* tetragonal In2GeTe [#122]: DFT-r2SCAN (remark: without LO-TO splitting) highest optical phonon frequency at Γ 243 cm⁻¹
* orthorhombic NiZnGa [#47]: DFT-PBEsol (remark: without LO-TO splitting) highest optical phonon frequency at Γ 300 cm⁻¹
* Cu2InGaS4 [I-4], +1.8% shear strain between [001] and [110]: DFT-r2SCAN (remark: without LO-TO splitting) highest optical phonon frequency at Γ 341 cm⁻¹
* cubic MgTiIrRh [#216]: DFT-r2SCAN (remark: without LO-TO splitting) highest optical phonon frequency at Γ 342 cm⁻¹
* tetragonal ordered Al0.5In0.5O [#107], +1% axial strain in the [110] direction: DFT-PBEsol (remark: without LO-TO splitting) highest optical phonon frequency at Γ 612 cm⁻¹
* tetragonal BaLaMnO4 [#107]: DFT-r2SCAN (remark: without LO-TO splitting) highest optical phonon frequency at Γ 564 cm⁻¹
* wurtzite InP [P63mc], +4.5% shear strain between [11-20] and [0001]: DFT-HSE06 (remark: without LO-TO splitting) highest optical phonon frequency at Γ 336 cm⁻¹; vs measured: unstrained InP (zinc blende (B3), F-43m): highest zone-centre phonon = 306.9 cm⁻¹ (confocal micro-Raman)
* SnSi5C6 [C222]: DFT-PBEsol (remark: without LO-TO splitting) highest optical phonon frequency at Γ 836 cm⁻¹
* rhombohedral CdB2SiO6 [#148]: DFT-PBEsol (remark: without LO-TO splitting) highest optical phonon frequency at Γ 1243 cm⁻¹
* Bi4Se3O4 [Amm2], -3.6% biaxial strain in the (010) plane: DFT-PBEsol (remark: without LO-TO splitting) highest optical phonon frequency at Γ 412 cm⁻¹
* monoclinic SrGa4O7 [#15]: DFT-r2SCAN (remark: without LO-TO splitting) highest optical phonon frequency at Γ 829 cm⁻¹
* InAl3Sb4 [Cm]: DFT-r2SCAN (remark: without LO-TO splitting) highest optical phonon frequency at Γ 317 cm⁻¹
* trigonal HfNb2Te6 [#162]: rVV10 (remark: without LO-TO splitting) highest optical phonon frequency at Γ 218 cm⁻¹
* trigonal TlMgRhI6 [#149]: DFT-HSE06 (remark: without LO-TO splitting) highest optical phonon frequency at Γ 219 cm⁻¹
* ZrS2 [P63mc], +2% uniaxial strain along [11-20]: r2SCAN+D3(BJ) (remark: without LO-TO splitting) highest optical phonon frequency at Γ 347 cm⁻¹; vs measured: unstrained ZrS2 (P-3m1): highest zone-centre phonon = 335 cm⁻¹ (Raman at room temperature)
* monoclinic Cs2NaInI4 [#10], (001) plane strained biaxially by +3%, remaining dimensions unchanged: DFT-r2SCAN (remark: without LO-TO splitting) highest optical phonon frequency at Γ 95 cm⁻¹